{"compound": "Ag2Hg4B2Se3S5", "space_group": "P1", "method": "DFT (r2SCAN)", "volume [Å³ per atom]": 22}
{"compound": "InAl3P4", "space_group": "I-42m", "method": "DFT-PBEsol", "volume [Å³ per atom]": 22}
{"compound": "YCo2Ge2", "space_group": "I4/mmm", "system": "+3% isotropic strain within the (001) plane", "method": "AM05", "volume [Å³ per atom]": 16}
{"compound": "La2NiSn3", "space_group": "Pmm2", "method": "DFT-PBEsol", "volume [Å³ per atom]": 26}
{"compound": "Cd2Sn2S3Se", "space_group": "Cm", "method": "HISS", "volume [Å³ per atom]": 25}
{"compound": "CsKPdGe2", "space_group": "P-6m2", "system": "+1% isotropic strain within the (10-10) plane", "method": "SOGGA", "volume [Å³ per atom]": 41}
{"compound": "SnPtS2Te2", "space_group": "P3m1", "system": "+1% isotropic strain within the (0001) plane", "method": "r2SCAN+D3(BJ)", "volume [Å³ per atom]": 25}
{"compound": "InGa2AlSb2As2", "space_group": "Cm", "system": "uniaxially strained by -1% along [001]", "method": "DFT (r2SCAN)", "volume [Å³ per atom]": 27}
{"compound": "CuBr3", "space_group": "C2/m", "method": "r2SCAN+D3(BJ)", "volume [Å³ per atom]": 25}
{"compound": "K2PdSe2", "space_group": "Cmc2_1", "method": "MS-B86bl", "volume [Å³ per atom]": 30}
{"compound": "Cd4STe3", "space_group": "P3m1", "method": "DFT-PBEsol", "volume [Å³ per atom]": 32}
{"compound": "Mn5CoPt2", "space_group": "I4/mmm", "method": "SevenNet-l3i5 (machine-learned potential)", "volume [Å³ per atom]": 12}
{"compound": "BaAl2Se4", "space_group": "I4/m", "method": "DFT (r2SCAN)", "volume [Å³ per atom]": 29}
{"compound": "WMoGe4", "space_group": "C2/m", "method": "DFT-PBEsol", "volume [Å³ per atom]": 15}
{"compound": "In4SnO8", "space_group": "C2/m", "method": "DFT (r2SCAN)", "volume [Å³ per atom]": 14}
{"compound": "C (carbon)", "space_group": "R-3m", "system": "uniaxially strained by +3.6% along [0001]", "method": "SCAN+rVV10", "volume [Å³ per atom]": 9, "lab value": "unstrained C (Fd-3m): volume 5.67 Å³/atom (293 K, diffraction)"}
{"compound": "AlInGa2As3Sb", "space_group": "Amm2", "method": "OFR2", "volume [Å³ per atom]": 25}
{"compound": "GeSnS2", "space_group": "C2/m", "method": "DFT (r2SCAN)", "volume [Å³ per atom]": 22}
{"compound": "BeCu2Cl4", "space_group": "I-42m", "system": "at a pressure of 8 GPa", "method": "DFT-PBEsol", "volume [Å³ per atom]": 16}
{"compound": "NbAu3", "space_group": "R-3m", "method": "DFT (r2SCAN)", "remark": "doubtful: it relaxed to a cell whose proportions differ from the given one's by over 8%", "volume [Å³ per atom]": 18}
{"compound": "LiCu2VSe4", "space_group": "P-42m", "method": "hybrid DFT (HSE06)", "volume [Å³ per atom]": 25}
{"compound": "rock-salt NaBr", "space_group": "Fm-3m", "system": "-1% uniaxial strain along [110]", "method": "DFT (r2SCAN)", "volume [Å³ per atom]": 26, "lab value": "unstrained NaBr (Fm-3m): volume 26.65 Å³/atom (305 K, diffraction)"}
{"compound": "CdHgZn2Se4", "space_group": "P-42m", "method": "vdW-DF-cx", "volume [Å³ per atom]": 26}
{"compound": "Sc4GeSe2O", "space_group": "P2/m", "method": "hybrid DFT (HSE06)", "volume [Å³ per atom]": 18}
{"compound": "I2BrF", "space_group": "C2/m", "method": "rVV10", "volume [Å³ per atom]": 33}
{"compound": "delta-Pd2Al3", "space_group": "P-3m1", "method": "PET-OMat-S (machine-learned potential)", "volume [Å³ per atom]": 16}
{"compound": "Be2Ge2PBiAs2", "space_group": "C2", "method": "DFT-PBEsol", "volume [Å³ per atom]": 21}
{"compound": "HfNbO4", "space_group": "I-4m2", "system": "at a pressure of 8 GPa", "method": "SCAN", "volume [Å³ per atom]": 13}
{"compound": "AgYS2", "space_group": "I4_1/amd", "method": "DFT-PBEsol", "volume [Å³ per atom]": 21}
{"compound": "CdMg3S2Te2", "space_group": "Pm", "system": "-1.5% isotropic strain within the (001) plane", "method": "PET-MAD-S 1.6 (machine-learned potential)", "volume [Å³ per atom]": 28}
{"compound": "Sr2SiF8", "space_group": "C2/m", "method": "DFT (r2SCAN)", "volume [Å³ per atom]": 14}
{"compound": "WCuAl", "space_group": "P4/nmm", "method": "MACE-MPA-0 (machine-learned potential)", "volume [Å³ per atom]": 14}